DFT results

At the r²SCAN level, A15 trivanadium silicide [Pm3̄n] (+1% uniaxial strain parallel to [110]) shows an atomic volume of 13 Å³ per atom. Experimentally, unstrained V3Si (Pm-3n) has a volume of 13.30 Å³/atom (diffraction).

According to optPBE-vdW, MgLa2Te4 [R-3m] has an atomic volume of 37 Å³ per atom.

According to r²SCAN-L, Y3PdIn5 [P-62m] has an atomic volume of 24 Å³ per atom.

At the r²SCAN+rVV10 level, Co₄W₄Ta [I4/mmm] shows an atomic volume of 13 Å³ per atom.

At the HSE06 level, MgHgZn2TeSe3 [Cm] (Cm order with 67% unlike pairs) shows an atomic volume of 27 Å³ per atom.

At the r²SCAN level, NbBaP₂ [R3̄m] shows an atomic volume of 23 Å³ per atom.

At the r²SCAN level, W3CrO12 [Cm] shows an atomic volume of 14 Å³ per atom.

According to PBEsol, Ba₃SiBr₂ [Immm] has an atomic volume of 37 Å³ per atom.